Band gap: theory against experiment

### SrPb3 (Pm-3m)
| source | value | notes |
|---|---|---|
| lab | 0 eV | a metal, no gap |
| GGA-PBEsol | 0.00 eV | calculated |
| HSE | 0.00 eV | calculated |
| r²SCAN | 0.00 eV | calculated |
| LDA | 0.00 eV | calculated |
| GGA-PBE | 0.00 eV | calculated |

### pyrite-type CuSe2
| source | value | notes |
|---|---|---|
| lab | 0 eV | a metal, no gap |
| r²SCAN | 0.00 eV | calculated |
| HSE | 0.00 eV | calculated |
| LDA | 0.00 eV | calculated |
| GGA-PBE | 0.00 eV | calculated |
| GGA-PBEsol | 0.00 eV | calculated |

### zircon-type LuVO4
| source | value | notes |
|---|---|---|
| lab | 3.79 eV | normal-incidence reflectance maximum |
| lab | 3.76 eV | optical gap, at an unstated temperature, by optical absorption, on a single crystal |
| lab | 3.8 eV | single crystal |
| lab | 3.87 eV | luminescence excitation spectra |
| PBE0 | 5.15 eV | calculated |
| HSE | 4.48 eV | calculated |
| mBJ | 3.78 eV | calculated |
| GW (G0W0@r2SCAN) | 5.12 eV | calculated |
| r²SCAN | 3.32 eV | calculated |

### K3Ge(OH)S3·H2O (P-1)
| source | value | notes |
|---|---|---|
| lab | 3.7 eV | triclinic |
| HSE | 4.39 eV | calculated |
| r2SCAN+rVV10 | 3.68 eV | calculated |
| r²SCAN | 3.63 eV | calculated |